Simulation summary

At the LDA level, Gd-substituted polar orthorhombic Hf0.75Zr0.25O2 with Gd on 12.5% of cation sites and 3.12% of the O sites vacant to compensate it (stress-free, one quasi-random Hf21Zr7Gd4O62 cell) (remark: not checked against measurements) shows an a-axis lattice constant of 5.204 Å, a unit-cell parameter b of 5.033 Å and a lattice parameter c of 5.078 Å.

At the r2SCAN level, LuPdGe in Imm2 (axes a < c < b) shows a cell parameter a of 4.321 Å, a b-axis lattice constant of 20.445 Å and a c of 7.534 Å.

At the LDA level, layered hexagonal (held flat) Al0.67Sc0.33N with Si on 8.33% of the cation sites and C on 8.33% of the anion sites (stress-free, one quasi-random Al28Sc16Si4C4N44 cell) (remark: not checked against measurements) shows an a-axis lattice constant of 3.394 Å and a lattice parameter c of 4.266 Å.

According to r2SCAN, Mg/W co-substituted Pca2₁ HfO2 (Mg on 3.12% of cation sites, W on 3.12% of cation sites) (stress-free, one quasi-random Hf30MgWO64 cell) (remark: not checked against measurements) has an a-axis lattice constant of 5.244 Å, a unit-cell parameter b of 5.022 Å and a lattice parameter c of 5.055 Å.

At the r2SCAN level, layered hexagonal (held flat) AlN with Ca on 8.33% of the cation sites and Hf on 8.33% of the cation sites (clamped to the wurtzite phase's (0001) plane at +1% biaxial strain, one quasi-random Al40Ca4Hf4N48 cell) (remark: not checked against measurements) shows an a-axis lattice constant of 3.239 Å and a lattice parameter c of 4.502 Å.

At the r2SCAN level, layered hexagonal (held flat) AlN with Be on 25% of the cation sites and Hf on 25% of the cation sites (stress-free, one quasi-random Al24Be12Hf12N48 cell) (remark: not checked against measurements) shows an a-axis lattice constant of 3.333 Å and a lattice parameter c of 4.381 Å.

According to r2SCAN, Mg/Si co-doped zinc-blende Al0.75Sc0.25N (8.33% Mg and 8.33% Si, as fractions of cation sites) (stress-free, one quasi-random Al28Sc12Si4Mg4N48 cell) (remark: not checked against measurements) has an a-axis lattice constant of 4.505 Å.

According to LDA, rock salt ZnO with Li on 25% of the cation sites and Ga on 25% of the cation sites (stress-free, one quasi-random Zn24Li12Ga12O48 cell) (remark: not checked against measurements) has an a-axis lattice constant of 4.157 Å.

At the r²SCAN+rVV10 level, perovskite CaTiO3 with 1 Nd for Ca and 1 Al for Ti in 8 formula units (one quasi-random cell, stress-free, space group P1, pseudocubic axes a ≤ b ≤ c) (remark: not checked against measurements) shows an a-axis lattice constant of 3.801 Å, a b lattice parameter of 3.803 Å, a c of 3.811 Å and a volume per formula unit of 55.07 Å^3.

At the RPBE level, PtSi in Pnma (MnP-type structure, axes b < a < c) (remark: in r2SCAN the structure is unstable, or nearly so, even before it's strained) shows a cell parameter a of 5.686 Å, a b-axis lattice constant of 3.645 Å and a c of 6.021 Å. Experiment gives PtSi (Pnma) a = 5.577, b = 3.587, c = 5.916 Å (diffraction, on the paper's own axes).

According to HSE06, Si/Sn co-substituted Pca2₁ ZrO2 (Si on 3.12% of cation sites, Sn on 3.12% of cation sites) (stress-free, one quasi-random Zr30SiSnO64 cell) (remark: not checked against measurements) has an a-axis lattice constant of 5.302 Å, a unit-cell parameter b of 5.043 Å and a lattice parameter c of 5.072 Å.

According to PBEsol, sodium-doped cubic rocksalt ZnO (8.33% of cation sites) with a compensating oxygen deficiency of 4.17% of the O sites (stress-free, one quasi-random Zn44Na4O46 cell) (remark: not checked against measurements) has an a-axis lattice constant of 4.287 Å.

According to PBEsol, layered hexagonal (held flat) AlN with Mg on 12.5% of the cation sites and Hf on 12.5% of the cation sites, with the dopants confined to every second basal plane (stress-free, Al36Mg6Hf6N48 cell) (remark: not checked against measurements) has an a-axis lattice constant of 3.395 Å and a lattice parameter c of 4.252 Å.

According to r²SCAN+rVV10, anatase TiO2 with 1 Gd for Ti and 1 Ta for Ti in 16 formula units (lowest arrangement found, stress-free, space group P1, the ideal anatase cell's axes a ≤ b) (remark: not checked against measurements) has an a-axis lattice constant of 3.806 Å, a b lattice parameter of 3.810 Å, a c of 9.748 Å, a volume per formula unit of 35.33 Å^3 and a largest cell-angle deviation Δθ_max from 90° of 0.5 deg.

At the r²SCAN+rVV10 level, rock-salt MgO with 2 Zr for Mg and 2 Mg vacancies in 16 formula units (lowest arrangement found, stress-free, space group C2/m, pseudocubic axes a ≤ b ≤ c) (remark: not checked against measurements) shows an a-axis lattice constant of 4.158 Å, a b lattice parameter of 4.286 Å, a c of 4.286 Å, a volume per formula unit of 19.09 Å^3 and a largest cell-angle deviation Δθ_max from 90° of 0.6 deg.

According to r²SCAN+rVV10, zinc blende ZnO with Al on 4.17% of the cation sites and compensating vacancies on 2.08% of the cation sites (stress-free, one quasi-random Zn45Al2O48 cell) has an a-axis lattice constant of 4.528 Å.

According to LDA, Mg/Ti co-doped zinc-blende Al0.75Sc0.25N (8.33% Mg and 8.33% Ti, as fractions of cation sites) (stress-free, one quasi-random Al28Sc12Ti4Mg4N48 cell) (remark: not checked against measurements) has an a-axis lattice constant of 4.500 Å.

According to r²SCAN+rVV10, AlN, layered hexagonal, buckling suppressed by constraint, cation-site dopants Zn (8.33%) and Hf (8.33%) (clamped to the wurtzite phase's (0001) plane at +3% biaxial strain, one quasi-random Al40Zn4Hf4N48 cell) (remark: not checked against measurements) has an a-axis lattice constant of 3.256 Å and a lattice parameter c of 4.365 Å.

At the r²SCAN+rVV10 level, B/Lu co-doped zinc-blende AlN (16.7% B and 16.7% Lu, as fractions of cation sites) (stress-free, one quasi-random Al32B8Lu8N48 cell) (remark: not checked against measurements) shows an a-axis lattice constant of 4.399 Å.

At the r²SCAN+rVV10 level, AlN in the NaCl (B1) structure containing 8.33% magnesium and 8.33% tin on the metal sites (stress-free, one quasi-random Al40Mg4Sn4N48 cell) (remark: not checked against measurements) shows an a-axis lattice constant of 4.113 Å.

According to r2SCAN, AlN, layered hexagonal, buckling suppressed by constraint, cation-site dopants Li (8.33%) and P (8.33%) (stress-free, one quasi-random Al40Li4P4N48 cell) (remark: not checked against measurements) has an a-axis lattice constant of 3.289 Å and a lattice parameter c of 4.115 Å.

At the r²SCAN+rVV10 level, AlN, layered hexagonal, buckling suppressed by constraint, cation-site dopants Zn (16.7%) and Hf (16.7%) (clamped to the wurtzite phase's (0001) plane at +3% biaxial strain, one quasi-random Al32Zn8Hf8N48 cell) (remark: not checked against measurements) shows an a-axis lattice constant of 3.310 Å and a lattice parameter c of 4.445 Å.

At the LDA level, lanthanum- and potassium-codoped perovskite CaTiO3, 1 La and 1 K for Ca per 8 formula units (lowest arrangement found, stress-free, space group R3, pseudocubic axes a ≤ b ≤ c) (remark: not checked against measurements) shows an a-axis lattice constant of 3.801 Å, a b lattice parameter of 3.801 Å, a c of 3.801 Å and a volume per formula unit of 54.90 Å^3.

According to r²SCAN+rVV10, layered hexagonal (held flat) Al0.75Sc0.25N with Zn on 2.08% of the cation sites and Hf on 2.08% of the cation sites (stress-free, one quasi-random Al34Sc12HfZnN48 cell) (remark: not checked against measurements) has an a-axis lattice constant of 3.403 Å and a lattice parameter c of 4.280 Å.